Simulation summary

Calculations on alpha-cobalt (P63/mmc) (biaxially strained by +1.6% in the (0001) plane) with PW91 yield a calculated VBM–CBM gap of 0.0 eV. When unstrained Co (P63/mmc) is measured, the band gap is 0 eV (a metal, no gap).
Calculations on MoWSe4 (P-6m2) (biaxially strained by +1.5% in the (0001) plane) with PET-OMat-S+D3(BJ) (machine-learned potential) yield an average volume per atom of 20 Å³/atom.
Calculations on barium disulfide (Cmcm) with PBEsol yield a wavenumber of the lowest-lying optical phonon at the Brillouin zone centre (negative if imaginary) of -45.86 cm⁻¹ and a one-third of the trace of the high-frequency dielectric tensor of 4.627.
Calculations on CuAl2 (C2/m) (biaxially strained by +1% in the (001) plane) with EAM (force field) yield an energy difference ΔE with respect to the unstrained lattice of 2.895 meV atom⁻¹ and an average in-plane normal stress (+ tensile, − compressive) of 3.364 GPa.
Calculations on Y3NTe3 (P-62m) with PET-OMat-S (machine-learned potential) (remark: without LO-TO splitting) yield a highest optical phonon frequency at Γ of 604 cm⁻¹.
With PET-MAD-S 1.6 (machine-learned potential), we obtain for AlCaLiP2 (Pmmm) a formation energy of -0.3 eV/atom.
With PBEsol, we obtain for Co2Te3O8 (C2/c) an average of the 5 shortest interatomic distances from the Co site of 2.040 Å.
Calculations on MgHgF4 (Cmmm) with GLLB-SC yield an electron band mass of 0.67 mₑ.